Simulation summary

At the PBEsol+U level, LiUSiO5 (space group Cc) (remark: without LO-TO splitting) shows a maximum zone-center phonon frequency (no LO-TO splitting) of 967 cm⁻¹.
At the DFT (r2SCAN) level, orthorhombic BaSn₂Te₂S (space group Imm2) (remark: without LO-TO splitting) shows a maximum zone-center phonon frequency (no LO-TO splitting) of 158 cm⁻¹.
At the DFT (r2SCAN) level, inverse perovskite LiBaF₃ (remark: without LO-TO splitting) shows a maximum zone-center phonon frequency (no LO-TO splitting) of 378 cm⁻¹.
At the DFT (r2SCAN) level, tetragonal LiScO₂ (space group I4₁/amd) (remark: without LO-TO splitting) shows a maximum zone-center phonon frequency (no LO-TO splitting) of 520 cm⁻¹.
According to DFT (r2SCAN), stibiotantalite (TaSbO₄) (remark: without LO-TO splitting) has a maximum zone-center phonon frequency (no LO-TO splitting) of 926 cm⁻¹.
According to DFT (r2SCAN), LiSnP (space group R3m) (remark: without LO-TO splitting) has a maximum zone-center phonon frequency (no LO-TO splitting) of 353 cm⁻¹.
At the DFT (r2SCAN) level, orthorhombic PbZnS₂ (space group Pnma) (remark: without LO-TO splitting) shows a maximum zone-center phonon frequency (no LO-TO splitting) of 345 cm⁻¹.
At the DFT (r2SCAN) level, rhombohedral InS (space group R3̄m) (remark: without LO-TO splitting) shows a maximum zone-center phonon frequency (no LO-TO splitting) of 264 cm⁻¹. In experiments on InS (Pnnm), the highest zone-centre phonon is 317.6 cm⁻¹ (single crystal, 300 K, Raman scattering).
At the hybrid DFT (HSE06) level, orthorhombic RaPb₂F₆ (space group Immm) (remark: without LO-TO splitting) shows a maximum zone-center phonon frequency (no LO-TO splitting) of 308 cm⁻¹.
According to r²SCAN+rVV10, elpasolite Cs2LiYCl6 (space group Fm-3m) (remark: without LO-TO splitting) has a maximum zone-center phonon frequency (no LO-TO splitting) of 290 cm⁻¹.
According to DFT (r2SCAN), LiCa2AuP2 (space group Pnma) (remark: without LO-TO splitting) has a maximum zone-center phonon frequency (no LO-TO splitting) of 499 cm⁻¹.
According to DFT (r2SCAN), tetragonal Li₂TlYO₄ (space group I4̄m2) (remark: without LO-TO splitting) has a maximum zone-center phonon frequency (no LO-TO splitting) of 477 cm⁻¹.
At the r²SCAN+rVV10 level, orthorhombic CsBi₂ClF₆ (space group Cmcm) (remark: without LO-TO splitting) shows a maximum zone-center phonon frequency (no LO-TO splitting) of 495 cm⁻¹.
According to r²SCAN+rVV10, monoclinic Pd₂HgP₂S₂ (space group P2₁/c) (remark: without LO-TO splitting) has a maximum zone-center phonon frequency (no LO-TO splitting) of 474 cm⁻¹.
According to DFT (r2SCAN), TiO₂(B) (space group C2/m) (remark: without LO-TO splitting) has a maximum zone-center phonon frequency (no LO-TO splitting) of 850 cm⁻¹. As measured, TiO2 (C2/m) has a highest zone-centre phonon of 857 cm⁻¹ (nanostructure, Raman spectroscopy).
According to DFT (r2SCAN), tetragonal Sr(N₃)₂ (space group I4/mmm) (remark: without LO-TO splitting) has a maximum zone-center phonon frequency (no LO-TO splitting) of 2200 cm⁻¹.
According to r²SCAN+rVV10, monoclinic NaMgBO₃ (space group C2/c) (remark: without LO-TO splitting) has a maximum zone-center phonon frequency (no LO-TO splitting) of 1271 cm⁻¹.
According to DFT (r2SCAN), ThGeP2N6 (space group P1) (remark: without LO-TO splitting) has a maximum zone-center phonon frequency (no LO-TO splitting) of 1030 cm⁻¹.
According to DFT (r2SCAN), monoclinic KAu(IO₃)₄ (space group C2) (remark: without LO-TO splitting) has a maximum zone-center phonon frequency (no LO-TO splitting) of 816 cm⁻¹.
At the DFT (r2SCAN) level, orthorhombic NaCdF₃ (space group Cmcm) (remark: without LO-TO splitting) shows a maximum zone-center phonon frequency (no LO-TO splitting) of 426 cm⁻¹.
According to r²SCAN+rVV10, Cs4BaI6 (space group Immm) (remark: without LO-TO splitting) has a maximum zone-center phonon frequency (no LO-TO splitting) of 89 cm⁻¹.
According to DFT (r2SCAN), tetragonal Rb₂LiAlF₆ (space group P4/mmm) (remark: without LO-TO splitting) has a maximum zone-center phonon frequency (no LO-TO splitting) of 603 cm⁻¹.
According to hybrid DFT (HSE06), Li4BN2(N3) (space group Cmmm) (remark: without LO-TO splitting) has a maximum zone-center phonon frequency (no LO-TO splitting) of 2179 cm⁻¹.
At the r²SCAN+rVV10 level, ThTi2O6 (space group C2/m) (remark: without LO-TO splitting) shows a maximum zone-center phonon frequency (no LO-TO splitting) of 769 cm⁻¹. Measurements on it find a highest zone-centre phonon of 765 cm⁻¹ (brannerite (monoclinic), ceramic, Raman spectroscopy).
According to DFT (r2SCAN), orthorhombic Cu₃TaTe₂Se₂ (space group Cmm2) (remark: without LO-TO splitting) has a maximum zone-center phonon frequency (no LO-TO splitting) of 275 cm⁻¹.
According to DFT (r2SCAN), tetragonal Li₂CN₂ (space group I4/mmm) (remark: without LO-TO splitting) has a maximum zone-center phonon frequency (no LO-TO splitting) of 2115 cm⁻¹.
According to DFT (r2SCAN), NaLiB12C2 (space group Pm) (remark: without LO-TO splitting) has a maximum zone-center phonon frequency (no LO-TO splitting) of 1484 cm⁻¹.
At the DFT (r2SCAN) level, orthorhombic K₂AuAs (space group Cmcm) (remark: without LO-TO splitting) shows a maximum zone-center phonon frequency (no LO-TO splitting) of 210 cm⁻¹.
According to DFT (r2SCAN), low quartz (SiO₂) (remark: without LO-TO splitting) has a maximum zone-center phonon frequency (no LO-TO splitting) of 1164 cm⁻¹. In experiments on it, the highest zone-centre phonon is 1157 cm⁻¹ (1.5 K, infrared reflectivity fit).
At the DFT (r2SCAN) level, K2NiF4-type Ba₂ZrS₄ (remark: without LO-TO splitting) shows a maximum zone-center phonon frequency (no LO-TO splitting) of 355 cm⁻¹.
According to DFT (r2SCAN), tetragonal ThAgPO (space group P4/nmm) (remark: without LO-TO splitting) has a maximum zone-center phonon frequency (no LO-TO splitting) of 447 cm⁻¹.
According to DFT (r2SCAN), orthorhombic Ca₂SiO₄ (space group Pna2₁) (remark: without LO-TO splitting) has a maximum zone-center phonon frequency (no LO-TO splitting) of 972 cm⁻¹.